Calculated properties

formula & space group & theory & bulk modulus [GPa] & expt. \\
\hline
Nb2CAs MAX phase & P63/mmc & HSE06+D3 & 251 & bulk modulus = 224 GPa (MAX phase) \\
cubic GaSb & - & DFT (r2SCAN) & 53 & bulk modulus = 56.43 GPa \\
crednerite MnCuO$_{2}$ & - & vdW-DF3-opt2 & 124 & bulk modulus = 116 GPa (monoclinic distorted delafossite, powder, synchrotron XRD in diamond anvil cell) \\
GaCr$_{2}$C & No. 194 & BEEF-vdW & 155 & bulk modulus = 188 GPa (powder, synchrotron XRD in a diamond anvil cell to 50 GPa) \\
chalcopyrite InCuSe$_{2}$ & No. 122 & BLYP & 44 & bulk modulus = 48 GPa (chalcopyrite) \\
InVO4 & Cmcm & revTPSS, Reuss's bound, as under hydrostatic pressure & 72 & bulk modulus = 69 GPa (CrVO4-type) \\
fluorite-type Ga$_{2}$Au & - & AM05 & 88 & - \\
B2 NiAl & Pm-3m & AM05 & 175 & bulk modulus = 166 GPa \\
matlockite-type PbBrF & - & r2SCANh & 39 & - \\
ZrSiO4 & I41/amd & revPBE+D3 & 214 & bulk modulus = 230 GPa (zircon, tetragonal, earlier measurement) \\
cubic BAs & No. 216 & rVV10 & 126 & bulk modulus = 148 GPa (cubic) \\
scheelite-type LuLiF$_{4}$ & - & DFT (r2SCAN) & 96 & bulk modulus = 85 GPa (tetragonal I4_1/a, Birch-Murnaghan fit to experimental P-V data) \\
PdH & No. 225 & r2SCANh & 191 & bulk modulus = 159 GPa (X-ray diffraction to 100 GPa) \\
ErVO4 & I41/amd & vdW-DF3-opt2 & 145 & bulk modulus = 134 GPa (single crystal, single-crystal XRD in helium) \\
YCrO4 & I41/amd & PBE+U & 123 & bulk modulus = 136 GPa (zircon, powder, 300 K, high-pressure XRD) \\
wurtzite CdS & P63mc & DFT (r2SCAN) & 60 & bulk modulus = 62.7 GPa (greenockite, single crystal, 298 K, adiabatic) \\